{"compound": "sodium bismuth sulfide", "space_group": "R-3m, No. 166", "method": "hybrid DFT (HSE06)", "calculated lowest direct bandgap [eV]": 2.25, "bandgap calculated with spin–orbit coupling (SOC) [eV]": 1.49, "experimental value": "NaBiS2 (alloy, Fm-3m): band gap 1.4 eV (nanostructure, optical absorption)"}